[PBEsol] V2Ir5Mn (Amm2): E_f = -0.46 eV/atom
[HSE06] tetragonal RuFe3Cd4 (P4/mmm) (remark: doubtful: the cell isn't fully relaxed): E_f = 0.30 eV/atom
[RPA@PBEsol] cubic Fe3Zn (Fm-3m) (remark: doubtful: it includes the strain energy of another functional's geometry): E_f = 0.02 eV/atom
[PBEsol] tetragonal Ti2ReIr2CoAl2 (P-4m2): E_f = -0.75 eV/atom
[PET-MAD-S 1.6 (machine-learned potential)] Ag3Cu7 (C2/m): E_f = 0.10 eV/atom
[r²SCAN] hexagonal GdRhGa (P-62m) (remark: doubtful: it includes the strain energy of another functional's geometry): E_f = -0.87 eV/atom
[vdW-DF-cx] hexagonal Co6BGa2 (P-62m) (remark: doubtful: it includes the strain energy of another functional's geometry): E_f = -0.16 eV/atom
[mBEEF] tetragonal HfMnIr2Co2Ga2 (P-4m2) (remark: doubtful: it includes the strain energy of another functional's geometry): E_f = -0.65 eV/atom
[r²SCAN+D3(BJ)-ATM+SOC] monoclinic IrAuS4 (P2/m): E_f = -0.42 eV/atom
[rev-vdW-DF2] ReSSe (R3m): E_f = -0.25 eV/atom
[HSE06] tetragonal MnFe3Te4 (P-42m) (remark: doubtful: it includes the strain energy of another functional's geometry): E_f = -0.20 eV/atom
[HSE06] tetragonal HfPtS4 (I4_1md) (remark: doubtful: it includes the strain energy of another functional's geometry): E_f = -0.77 eV/atom
[PBEsol] monoclinic ZrTaW2C4 (C2/m): E_f = -0.39 eV/atom
[revTPSS] Ge4SPoTe2 (Fmm2) (remark: doubtful: it includes the strain energy of another functional's geometry): E_f = -0.08 eV/atom
[PBEsol] monoclinic Mn2Au4Zn3 (C2/m): E_f = -0.08 eV/atom
[PBEsol] cubic UGa3 (Pm-3m): E_f = -0.22 eV/atom; vs measured: formation enthalpy -153 kJ/mol, or -0.397 eV/atom (298.15 K, liquid gallium solution calorimetry)